Computed values

[PBE+D3(BJ)] CdAsTe3 (C2/m): mean atomic volume = 30.9 Å^3/atom
[rSCAN] Li3AlGa2O6 (lithium aluminum gallium oxide) (C2/m): mean atomic volume = 8.0 Å^3/atom
[PW91] gamma-titanium monoaluminide (P4/mmm): mean atomic volume = 16.4 Å^3/atom
[DFT (PBE)] In2GaP2As (Imm2): mean atomic volume = 25.5 Å^3/atom
[LDA+U] BaSrMn2O6 (barium strontium manganese oxide) (P-6m2) (remark: not the ground state): mean atomic volume = 12.6 Å^3/atom
[DFT (PBE)] Pd3PtSe4S4 (P-1) (remark: doubtful: it relaxed to a cell whose proportions differ from the given one's by over 8%): mean atomic volume = 23.5 Å^3/atom
[AM05] CoNiPt6Si8 (Cm): mean atomic volume = 14.0 Å^3/atom
[r2SCAN meta-GGA] α-LiBi: mean atomic volume = 23.9 Å^3/atom
[DFT (PBEsol)] Pb2GaVO6 (lead gallium vanadium oxide) (P4/mmm): mean atomic volume = 11.6 Å^3/atom
[MACE-MPA-0+D3(BJ) (machine-learned potential)] CeOS (P3m1): mean atomic volume = 19.6 Å^3/atom
[r2SCAN meta-GGA] lutetium orthoaluminate (R3c): mean atomic volume = 10.0 Å^3/atom
[MACE-MPA-0+D3(BJ) (machine-learned potential)] MgCdGe2P4 (I-4): mean atomic volume = 21.9 Å^3/atom
[DFT (PBEsol)] HfVPt5NiSi8 (Pm): mean atomic volume = 14.8 Å^3/atom
[PBEsol+D3(BJ)] Zn3CdTe4 (P-43m): mean atomic volume = 29.1 Å^3/atom
[r2SCAN+D3(BJ)] Ca2CuO2Br2 (I4/mmm): mean atomic volume = 18.1 Å^3/atom; vs experimental value: volume = 18.52 Å³/atom (diffraction)
[GFN1-xTB (tight binding)] GeSi2N4 (Pm): mean atomic volume = 11.8 Å^3/atom